Computed values

DFT (PBEsol) gives tetragonal magnesium fluoride (at 4 gigapascals) a cell volume per atom of 10.6 Å3/atom. In experiments on MgF2 (P42/mnm) at ambient pressure, the volume is 10.88 Å³/atom (diffraction).
HSE06 hybrid DFT gives sphalerite-type cadmium selenide a calculated min. direct gap of 1.587 eV. Measurements on it find a band gap of 1.7 eV (sphalerite, 300 K, direct).
DFT (PBEsol) gives RuO2 [P42/mnm] (+2% biaxial strain in the (001) plane) a cell volume per atom of 10.5 Å3/atom. Measurements on unstrained RuO2 (P42/mnm) find a volume of 10.46 Å³/atom (diffraction).
DFT (PBEsol) gives ordered Ge$_{0.5}$Si$_{0.5}$C [P-4m2] a calculated energy band gap of 1.38 eV.
DFT (PBEsol) gives the W-Co-Ni compound W$_{2}$CoNi [Pmmm] an enthalpy of formation of 0.02 eV/atom.
PET-MAD-S 1.6 (machine-learned potential) predicts that V2WCN2 [P3m1, No. 156] has a cell volume per atom of 9.3 Å3/atom.
MACE-MPA-0 (machine-learned potential) gives rock salt lanthanum phosphide a cell volume per atom of 27.8 Å3/atom. Measurements on LaP (Fm-3m) find a volume of 27.34 Å³/atom (diffraction).
DFT (PBEsol) predicts that wurtzite CdTe [P63mc] has a bulk modulus K of 42 GPa. When CdTe (zincblende, F-43m) is measured, the bulk modulus is 42.4 GPa.
DFT (PBEsol) gives K2PtC2 [P-3m1] a cell volume per atom of 23.4 Å3/atom.
r2SCAN+rVV10 gives CdPb$_{2}$S$_{2}$Se [I4/mmm] (at the lattice parameters of MgPb$_{2}$S$_{2}$Se) a calculated energy band gap of 0.20 eV.
DFT-LDA gives CsCl-type AgCd a bulk modulus K of 115 GPa.
DFT (PBE) predicts that alpha-tin [Fd-3m] (-0.5% (001) biaxial strain) has a cell volume per atom of 37.1 Å3/atom. Experiment gives unstrained Sn (Fd-3m) a volume of 34.19 Å³/atom (diffraction).
DFT (PBE) gives In$_{2}$AlPAs$_{2}$ [I-4m2] an enthalpy of formation of -0.32 eV/atom.
DFT (PBEsol) gives LiBGeO$_{4}$ [I-4] (at 3 gigapascals) a volume change of -2.976 %.
r2SCANh gives cubic indium(III) phosphide [F-43m] (at 4 gigapascals) a calculated energy band gap of 1.93 eV. Experimentally, InP (sphalerite, F-43m) at ambient pressure has a band gap of 1.35 eV (at Γ).
GW (G0W0 from PBE) gives fluorite-type strontium chloride a calculated min. direct gap of 8.039 eV. In the lab, it shows a band gap of 7.5 eV.
DFT-LDA predicts that B$_{2}$AlP$_{2}$Sb [P3m1] (remark: doubtful: the gap is so narrow that the bands may be inverted) has an electron band mass of 0.35 m_0.
DFT (PBEsol) predicts that face-centered cubic titanium (+0.8% (111) biaxial strain) has a cell volume per atom of 16.9 Å3/atom. As measured, unstrained Ti (P63/mmc) has a volume of 17.66 Å³/atom (diffraction).
r2SCAN meta-GGA gives ZrTaCu2 [P-6m2] a ρ × λ parallel to the c axis of 20.44 10⁻¹⁶ Ω m².
SevenNet-l3i5 (machine-learned potential) predicts that B1 scandium mononitride has a cell volume per atom of 11.5 Å3/atom. In experiments on it, the volume is 10.94 Å³/atom (diffraction).
SevenNet-0 (machine-learned potential) predicts that Ti4Mo2CN [P-3m1] (remark: doubtful: it relaxed to a cell whose proportions differ from the given one's by over 8%; without LO-TO splitting) has a highest Γ-point phonon frequency of 570 cm⁻¹.
DFT (PBEsol) predicts that palladium [Fm-3m] has a VRH shear modulus G of 52.09 GPa, a Young's modulus (Voigt–Reuss–Hill average) of 144.1 GPa, an elastic modulus C$_{11}$ of 244.7 GPa, an elastic modulus C$_{12}$ of 187.4 GPa, an elastic modulus C$_{44}$ of 77.72 GPa and a ν$_{VRH}$ of 0.384. Experimentally, Pd (Fm-3m) has a shear modulus of 48.3 GPa, a Young's modulus of 121 GPa (fcc, 293 K, dynamic), a C11 of 234 GPa, a C12 of 176.04 GPa (single crystal, 300 K), a C44 of 71.73 GPa (fcc, single crystal, 300 K, adiabatic) and a Poisson's ratio of 0.39 (fcc, 298 K, annealed).
DFT-LDA predicts that the La-Cu compound LaCu$_{2}$ [P6/mmm] (uniaxial strain ∥ [0001]: +1.6%) has a cell volume per atom of 19.3 Å3/atom. Experiment gives unstrained LaCu2 (P6/mmm) a volume of 20.76 Å³/atom (diffraction).
PBEsol+D3 predicts that alpha-quartz silicon dioxide (uniaxial strain ∥ [0001]: +3.6%) has a cell volume per atom of 11.8 Å3/atom. As measured, unstrained SiO2 (P3221) has a volume of 12.55 Å³/atom (diffraction).